With MACE-MPA-0+D3(BJ) (machine-learned potential), we obtain for ScAl3N4 (Pm-3m) (at 4 GPa) a volume of 9 Å³/atom.

Calculations on Hg2SbI (P3m1) with DFT (PBEsol) yield a volume of 32 Å³/atom.

With revPBE, we obtain for baddeleyite-type TiO2 (P2_1/c, no. 14) (biaxially strained by -1.5% in the (010) plane) a volume of 10 Å³/atom. In the lab, unstrained TiO2 (P21/c) shows a volume of 8.68 Å³/atom (diffraction).

Calculations on GeSi4C4Sn (P3m1, no. 156) (biaxially strained by -0.8% in the (11-20) plane) with DFT (PBE) yield a strain normal to the (11-20) plane of 0.546 %.